Simulation summary

When TiWGe [P-62m] is calculated with PET-OMat-S (machine-learned potential) (remark: without LO-TO splitting), the highest phonon wavenumber at q = 0 (without LO–TO splitting) is 302 cm⁻¹.
When the (11-20) surface of IrAl3 [R-3m] (5.8 Å film) is calculated with r²SCAN, the surface energy γ is 1.60 J/m².
When rutile GeO₂(1 0 0) surface (film 6.6 angstroms in thickness) is calculated with LDA (remark: doubtful: it includes the strain energy of another functional's geometry), the surface energy γ is 1.40 J/m².
We ran GGA-PBEsol on Sc₄AlN₅(1 0 0) surface [C2/m] (film 18.0 angstroms in thickness) and found that its WF is 3.22 eV.
When Mg₅ZnCdSe₇ [Imm2] is calculated with GGA-PBEsol, the V/N is 20.3 Å3/atom.
When a neutral cesium monovacancy (site 2 of 2) in Cs₃P₂Cl₉ [P3̄m1] (relative to the pure elements, supercell of 28 atoms) is calculated with MACE-MPA-0 (machine-learned potential), the formation energy is 4.10 eV.
We ran HSE06@PBE on CsCl-type CsAu(1 1 0) surface [Pm3̄m] (film 9.3 angstroms in thickness) and found that its calculated smallest direct gap is 1.923 eV.
When the (0001) surface of EuCd2As2 [P-3m1] (21.3 Å film) is calculated with GGA-PBEsol, the WF is 3.41 eV.
We ran GGA-PBE on MgZn₂O₃(0 1 0) surface [Imm2] (film 14.7 angstroms in thickness) and found that its surface energy γ is 0.91 J/m².
When Ni₈Ag₂Cu₂SnSb₃ [I4/mmm] is calculated with GGA-PBEsol, the density of states N(E) averaged over approximately E_F ± 0.4 eV is 0.543 states/eV per atom.
When a 2D form of CoCrS₂Br₂ [Pmm2] (2L) is calculated with LDA (remark: doubtful), the density of states N(E) averaged over approximately E_F ± 0.2 eV is 0.309 states/eV per atom and the spin polarization around the Fermi energy is 17.88 %.
We ran LDA on zinc-blende GaSb(1 1 0) surface (film 4.4 angstroms in thickness) and found that its calculated smallest direct gap is 1.206 eV. Experiment gives bulk GaSb (zincblende, F-43m) a band gap of 0.81 eV (4 K).
We ran GGA-PBEsol on HfTi₂N₃ [P3̄m1] (remark: doubtful: it includes the strain energy of another functional's geometry) and found that its heat of formation is -1.93 eV/atom.
When a 2D form of SnGeSe₂ [Pmc2₁] (2L) is calculated with GGA-PBE (remark: doubtful), the VBM depth below vacuum is 4.05 eV.
When body-centered cubic Nb is calculated with MACE-MPA-0 (machine-learned potential), the V/N is 18.2 Å3/atom. Experimentally, it has a volume of 18.56 Å³/atom (diffraction).
We ran r²SCAN on La₂ScAlO₆ [R3̄] and found that its Hill shear modulus is 71.72 GPa, its Young's modulus (Voigt–Reuss–Hill average) is 190.2 GPa and its highest Gamma-point phonon wavenumber of the calculated cell is 730.8 cm⁻¹.
We ran GGA-PBE on defect chalcopyrite CdGa₂Se₄ and found that its V/N is 27.0 Å3/atom. In experiments on it, the volume is 25.28 Å³/atom (diffraction).
We ran PET-OMat-S (machine-learned potential) on a neutral molybdenum monovacancy (site 1 of 2) in WMo₃S₈ [P6̄m2] (relative to the pure elements, supercell of 48 atoms) (remark: doubtful: it includes the strain energy of another functional's geometry) and found that its formation energy is 6.31 eV.
We ran GGA-PBE on chalcopyrite AgInSe₂(1 1 0) surface [I4̄2d] (film 10.9 angstroms in thickness) and found that its surface energy γ is 0.27 J/m².
When WMoS₃Se [R3m] is calculated with HSE06@PBE, the calculated maximum gap around the Fermi energy is 1.229 eV and the calculated electronic gap between occupied and empty levels is 1.229 eV.
We ran MACE-MPA-0 (machine-learned potential) on BaSrLaRuO₆ [R3] and found that its transverse acoustic velocity v_T in polycrystalline form is 2.599 km s⁻¹ and its θ_D from the mean sound velocity is 347.3 K.
We ran optB88-vdW on a 2D form of α-GeSe [Pnma] (2L) and found that its VBM depth below vacuum is 5.04 eV. When GeSe (orthorhombic (GeS-type, Pnma)) is measured, the ionisation energy is 5.47 eV (photoemission).
When CsK₃Tl₄O₄ [P1] is calculated with GGA-PBEsol, the electron band mass is 0.40 m_e.
When In₆Se₅S [Cm] is calculated with SevenNet-l3i5+D3(BJ) (machine-learned potential), the B_0 is 29 GPa.